Calculated properties

* D022 niobium trialuminide, at 10 GPa: r2SCAN meta-GGA volume 14.8 Å^3/atom
* NbRuRhAl (space group No. 99): DFT-LDA DOS within ~0.2 eV of EF 0.654 states/eV per atom, average electron speed at the Fermi level 3.959 10⁵ m/s
* zinc-blende cadmium selenide (space group No. 216), +0.5% biaxial strain in the (001) plane: DFT (PBEsol) bulk modulus B 50 GPa; vs experiment: unstrained CdSe (P63mc): bulk modulus 53.2 GPa (ultrasonics)
* galena (lead(II) sulfide), +3% biaxial strain in the (001) plane: DFT (PBEsol) min. optical phonon freq. at Γ (imag. as negative) -50.73 cm-1
* zinc-blende gallium antimonide, -1% biaxial strain in the (001) plane: DFT (PBE) min. optical phonon freq. at Γ (imag. as negative) 215.6 cm-1
* ScGaN2 (space group P3m1): DFT (PBE) conduction-band effective mass 0.21 mₑ
* wurtzite indium(III) nitride (space group No. 186), at 1.5 GPa: GFN1-xTB (tight binding) volume 17.1 Å^3/atom; vs experiment: InN (P63mc) at ambient pressure: volume 15.39 Å³/atom (diffraction)
* potassium magnesium hydride (space group No. 221): PBE+D3(BJ) conduction-band effective mass 0.36 mₑ
* rock-salt zinc(II) oxide: rSCAN calculated band-gap energy 1.54 eV; vs experiment: ZnO (P63mc): band gap 3.2 eV (bulk)
* 3C-silicon carbide, -2% uniaxial strain along [110]: GW (G0W0 from PBE) calculated Eg^dir 5.409 eV; vs experiment: unstrained SiC (3C, F-43m): smallest direct gap 6.0 eV (298 K)
* wurtzite zinc sulphide: DFT-LDA volume 18.7 Å^3/atom; vs experiment: volume 19.81 Å³/atom (diffraction)
* C15 TaV2 (space group Fd-3m), at 2 GPa: DFT (PBEsol) electrical resistivity at 300 K 83.5 micro-ohm cm
* diamond cubic tin, -2% uniaxial strain along [111]: revPBE+SOC calculated band-gap energy 0.00 eV; vs experiment: unstrained Sn (α (gray tin), Fd-3m): band gap 0.0 eV (zero-gap)
* rock-salt lanthanum monosulfide (space group No. 225), -1.6% biaxial strain in the (001) plane: DFT (PBE) min. optical phonon freq. at Γ (imag. as negative) 245.0 cm-1
* B2 ScCd (space group No. 221): DFT (PBEsol) ρ 6.172 g/cm^3, average nearest-neighbor distance 3.018 angstrom, unit-cell edge length a 3.485 angstrom, mean Cd-site bond distance (CN = 8) 3.018 angstrom; vs experiment: a = 3.513 Å (CsCl type, 298 K)
* BaMg2Sb2 (space group No. 164), at 1.5 GPa: DFT (PBEsol) conduction-band effective mass 0.31 mₑ
* monoclinic ZrO2 (space group P21/c), at 6 GPa: DFT (PBEsol) (remark: doubtful) harmonic mean of the directional hole effective masses 1.642 mₑ
* Heusler ScPd2Ga: DFT (PBEsol) ρ 8.709 g/cm^3, average nearest-neighbor distance 2.727 angstrom, unit-cell edge length a 6.298 angstrom, mean Ga-site bond distance (CN = 8) 2.727 angstrom; vs experiment: a = 6.346 Å (quoted from Dwight and Kimball)
* Hf3MoN4 (space group No. 187): DFT (PBEsol) volume 11.0 Å^3/atom
* InAl2P2Sb (space group No. 119): PET-OMAD-S (machine-learned potential) bulk modulus B 65 GPa
* InAlSb2 (space group No. 115): GW (G0W0 from PBE) calculated Eg^dir 1.090 eV
* Cd2MgS3 (space group No. 156): DFT (PBEsol) calculated band-gap energy 1.50 eV
* Zr2Mo2CN (space group No. 119): DFT (PBE) (remark: doubtful: it includes the strain energy of another functional's geometry) formation energy per atom -0.50 eV/atom
* NiAg (space group No. 141): DFT (PBE) DOS within ~0.2 eV of EF 1.177 states/eV per atom, average electron speed at the Fermi level 2.196 10⁵ m/s, spin polarisation of the electronic states near the Fermi level -53.60 %, largest on-site spin moment 0.236 Bohr magnetons